Simulation summary

Ta3Ga2 (space group #127), Ga-site Si, 25% Si by DFT-PBE → length of lattice vector a 6.856 Å, lattice constant c 3.516 Å, mean distance between the dopant and its 9 nearest neighbours 2.627 Å, volumetric strain based on volume per atom -1.372 %
Ga3AlPAs3 (space group Cm), (010) surface, 7.9 Å film by DFT-PBEsol → electron affinity χ 4.17 eV
Sr2TiRuO6 (space group #123), O-site N (next to 2 Ru), 8.33% N by DFT-PBE → length of lattice vector a 5.615 Å, lattice constant c 3.891 Å, mean distance between the dopant and its 2 nearest neighbours 1.777 Å, volumetric strain based on volume per atom 0.285 %
trisilicon tetranitride, (0001)-oriented film, about 7 Å thick by revTPSS → VBM depth below vacuum 5.79 eV
KNaSe (space group #62) by MACE-MPA-0 (machine-learned potential) → average volume per atom 28.6 Å³/atom [experiment: volume = 28.00 Å³/atom (diffraction)]
Cd4SeS3 (space group #215) by Stillinger-Weber (force field) → average volume per atom 25.5 Å³/atom
LiScS2 (space group #166) by DFT-PBE → length of lattice vector a 3.692 Å, lattice constant c 18.26 Å, ρ 2.682 g/cm3, average nearest-neighbor distance 2.602 Å, shortest interatomic distance 2.585 Å [experiment: a = 3.687, c = 18.318 Å (α-NaFeO2 type)]
L12 MnPt3(111) surface, 4.5 Å film by DFT-PBEsol → surface energy 2.01 J/m²
Ge2Si3 (space group #12), Si-site Mg (site 2 of 3), 1 in 18 by PBE+rVV10L (remark: doubtful: it includes the strain energy of another functional's geometry) → substitution energy E_sub 1.92 eV
LaYTa2O8 (space group #3), Ta-site W (site 2 of 2), 1 in 4 by DFT (LDA) → total spin moment per cell 0.999 Bohr magnetons
ZrTiSi2(010) surface (space group #26), 10.4 Å film by DFT (LDA) (remark: doubtful: it includes the strain energy of another functional's geometry) → surface energy 2.65 J/m²
Na8Cu4Ti4S15Cl (space group #187) by DFT-PBEsol → density of states N(E) averaged over approximately EF ± 0.4 eV 0.494 states/eV per atom
FeCo (space group #221) by DFT-PBE (remark: doubtful) → density of states N(E) averaged over approximately EF ± 0.4 eV 0.784 states/eV per atom, spin polarisation of the electronic states near the Fermi level -60.13 %
diiron arsenide (space group #129) by WC → density of states N(E) averaged over approximately EF ± 0.2 eV 0.977 states/eV per atom, spin polarisation of the electronic states near the Fermi level -70.87 %, largest local spin magnetic moment μ_spin 2.113 Bohr magnetons [experiment: ordered moment = 1.28 μB (Cu2Sb type, for Fe, M(I) site)]
Ru2Rh (space group C2/c), (001) surface, 4.2 Å film by DFT-PBE → density of states N(E) averaged over approximately EF ± 0.2 eV 1.334 states/eV per atom
HfZrSiGeO8 (space group #82) by DFT-r2SCAN (remark: doubtful: it includes the strain energy of another functional's geometry) → E_form -3.14 eV atom⁻¹